4H-GeC (space group P63mc), -4.5% uniaxial strain along [0001] | r2SCAN+D3(BJ)-ATM | V/N 11.4 Å^3/atom
BaYCu2Si2 (space group P-3m1, No. 164) | MS-B86bl | V/N 21.7 Å^3/atom
Mg2RuH6 (space group Fm-3m, No. 225), at 12 GPa | MS2 | V/N 7.1 Å^3/atom
GaNbO4 (space group C2/m, No. 12) | PET-OMat-S (machine-learned potential) | V/N 13.0 Å^3/atom; vs measured: GaNbO4 (C2): volume 12.59 Å³/atom (diffraction)
Zr2IrNi3Si4 (space group P-4m2, No. 115), ε_biax = +1% in the (001) plane | r²SCAN | V/N 14.1 Å^3/atom
Rh5Pd2Zn (space group I4/mmm, No. 139) | r²SCAN | V/N 14.0 Å^3/atom
Cd2Hg2SeTe3 (space group Amm2) | MACE-MPA-0 (machine-learned potential) | V/N 35.3 Å^3/atom
AgAuAl (space group Cmmm, No. 65) | r²SCAN | V/N 16.3 Å^3/atom
MoRu2Ni (space group P4/mmm, No. 123), +0.8% uniaxial strain parallel to [100] | SevenNet-l3i5 (machine-learned potential) | V/N 13.7 Å^3/atom
PbBe3S3Se (space group Pmm2) | mBEEF | V/N 18.9 Å^3/atom
C4Br2F6Te (space group C2/c, No. 15) | rVV10 | V/N 18.1 Å^3/atom
InGa5AsBi5 (space group P3m1, No. 156) | r²SCAN | V/N 31.4 Å^3/atom
Sc4TaCd5 (space group P4/mmm, No. 123) | MACE-MPA-0 (machine-learned potential) | V/N 21.5 Å^3/atom
C6Cl6 (space group P21/c) | rVV10 | V/N 17.9 Å^3/atom
ZnV2O4 (space group R3m, No. 160), collinear AFM, moments changing sign from one (11-20) plane to the next | GGA-PBEsol (remark: doubtful: a label or description may not fit the structure that was computed) | V/N 10.0 Å^3/atom; vs measured: ZnV2O4 (Fd-3m): volume 10.62 Å³/atom (diffraction)
WTiSSe3 (space group C2/m, No. 12), at 1.5 GPa | r2SCAN+D3(BJ) | V/N 20.0 Å^3/atom
Zr3S3Se2Te (space group P3m1, No. 156) | rev-vdW-DF2 | V/N 24.4 Å^3/atom
CO2 (space group P42/mnm, No. 136) | r2SCAN+D3(BJ) (remark: doubtful: two programs disagree under rVV10) | V/N 14.0 Å^3/atom; vs measured: CO2 (Pa-3): volume 14.82 Å³/atom (150 K, diffraction)
S (space group Cmcm, No. 63), at 3 GPa | HSE06+D3 | V/N 21.2 Å^3/atom; vs measured: S (Fddd) at ambient pressure: volume 26.15 Å³/atom (293 K, diffraction)
face-centered cubic Li | r2SCAN-L | V/N 19.2 Å^3/atom; vs measured: volume 21.35 Å³/atom (diffraction)
Ba2InBiP (space group P21/m, No. 11), at 0.5 GPa | r²SCAN | V/N 36.7 Å^3/atom
hcp Y (space group P63/mmc) | BEEF-vdW | V/N 32.6 Å^3/atom; vs measured: volume 33.18 Å³/atom (diffraction)
NbPt5Zn2 (space group I4/mmm, No. 139) | GGA-PBEsol | V/N 14.7 Å^3/atom
C16H10ZnN4S4 (space group C2), +1% biaxial strain in the (010) plane | r2SCAN+D3(BJ) | V/N 12.1 Å^3/atom